{"formula": "BiTaO4", "sg": "P-4m2", "xc": "r²SCAN", "average volume per atom [Å^3/atom]": 12.4, "observed": "BiTaO4 (Pnna): volume = 13.72 Å³/atom (diffraction)"}
{"formula": "Kr", "sg": "Im-3m", "xc": "rVV10", "average volume per atom [Å^3/atom]": 42.7}
{"formula": "EuAu3Ga", "sg": "I4mm", "xc": "PBEsol", "average volume per atom [Å^3/atom]": 20.5}
{"formula": "BaAl2Ga2O7", "sg": "P63/m", "xc": "PBEsol", "average volume per atom [Å^3/atom]": 12.2}
{"formula": "LuFeNO", "sg": "P4/mmm", "case": "moments aligned in the same direction", "xc": "AM05", "average volume per atom [Å^3/atom]": 11.4}
{"formula": "Sr2Pb4O4BrCl3", "sg": "P1", "xc": "r2SCAN+rVV10", "average volume per atom [Å^3/atom]": 24.3}
{"formula": "AsSe2", "sg": "R-3m", "xc": "r2SCAN+D3(BJ)", "average volume per atom [Å^3/atom]": 23.1}
{"formula": "BaZrPbO5", "sg": "C2/c", "xc": "PBEsol", "average volume per atom [Å^3/atom]": 16.5}
{"formula": "NbMnAl", "sg": "P63/mmc", "xc": "PBEsol", "average volume per atom [Å^3/atom]": 14.6}
{"formula": "L12 Fe3Ga", "sg": "Pm-3m", "case": "-2.25% uniaxial strain along [111]", "xc": "WC", "average volume per atom [Å^3/atom]": 11.7, "observed": "unstrained Fe3Ga (Pm-3m): volume = 12.45 Å³/atom (diffraction)"}
{"formula": "Mg2NiCd", "sg": "Fm-3m", "xc": "MACE-MPA-0 (machine-learned potential)", "average volume per atom [Å^3/atom]": 17.3}
{"formula": "Nb2MnPt9", "sg": "P4/mmm", "xc": "PBEsol", "average volume per atom [Å^3/atom]": 15.2}
{"formula": "ZrBi2Sb", "sg": "Cmc21", "xc": "r²SCAN", "average volume per atom [Å^3/atom]": 27.1}
{"formula": "Au2InBi", "sg": "P4/mmm", "case": "-2.25% strain applied along the [100] axis", "xc": "PET-MAD-S 1.6 (machine-learned potential)", "average volume per atom [Å^3/atom]": 24.3}
{"formula": "ZrNbGaC", "sg": "P3m1", "xc": "PBEsol", "average volume per atom [Å^3/atom]": 15.2}
{"formula": "MgCd3SeTe3", "sg": "P3m1", "xc": "LDA", "average volume per atom [Å^3/atom]": 31.3}
{"formula": "Cs2K2ZrSe4", "sg": "C222", "xc": "HSE06", "average volume per atom [Å^3/atom]": 50.9}
{"formula": "HfNbMo2S8", "sg": "P-6m2", "xc": "rev-vdW-DF2", "average volume per atom [Å^3/atom]": 19.1}
{"formula": "Sc6S", "sg": "P-31m", "xc": "PBEsol", "average volume per atom [Å^3/atom]": 22.8}
{"formula": "YCd3", "sg": "Cmcm", "case": "at p = 2 GPa", "xc": "HISS", "average volume per atom [Å^3/atom]": 24.3, "observed": "YCd3 (Cmcm) at ambient pressure: volume = 23.13 Å³/atom (diffraction)"}
{"formula": "TiPt2S2Se4", "sg": "P3m1", "case": "at 1.5 GPa", "xc": "GFN1-xTB (tight binding)", "remark": "doubtful: it relaxed to a cell whose proportions differ from the given one's by over 8%", "average volume per atom [Å^3/atom]": 17.6}
{"formula": "Ge2Sn3ZnO6", "sg": "P4mm", "case": "at 0.5 GPa", "xc": "r2SCAN+rVV10", "average volume per atom [Å^3/atom]": 15.4}
{"formula": "MgAl2HfO6", "sg": "R3", "xc": "HSE06", "average volume per atom [Å^3/atom]": 9.7}
{"formula": "MnAuSe4", "sg": "P2/m", "case": "moments aligned in the same direction", "xc": "PBEsol", "average volume per atom [Å^3/atom]": 20.7}
{"formula": "Mg3La3Pt2Ag", "sg": "P-62m", "xc": "PET-OMat-S (machine-learned potential)", "average volume per atom [Å^3/atom]": 24.5}
{"formula": "SrCaPd2O6", "sg": "Amm2", "case": "-2.4% strain applied along the [010] axis", "xc": "PBEsol", "average volume per atom [Å^3/atom]": 11.5}
{"formula": "In2O", "sg": "Fd-3m", "xc": "WC", "average volume per atom [Å^3/atom]": 60.0}
{"formula": "AuPd2CuSn2", "sg": "P3m1", "case": "+0.5% strain applied along the [1-100] axis", "xc": "HSE12", "average volume per atom [Å^3/atom]": 16.9}
{"formula": "Hf2NbSe3Te3", "sg": "P3m1", "xc": "r2SCAN+rVV10", "average volume per atom [Å^3/atom]": 26.7}
{"formula": "ScInS3", "sg": "Cmc21", "xc": "LDA", "average volume per atom [Å^3/atom]": 22.0}
{"formula": "AgKIn2O2", "sg": "Cm", "xc": "optB88-vdW", "remark": "doubtful: it relaxed to a cell whose proportions differ from the given one's by over 8%", "average volume per atom [Å^3/atom]": 21.4}
{"formula": "Bi8Te3", "sg": "R-3m", "case": "(0001) in-plane biaxial strain of -1.5%", "xc": "PBEsol", "average volume per atom [Å^3/atom]": 33.6}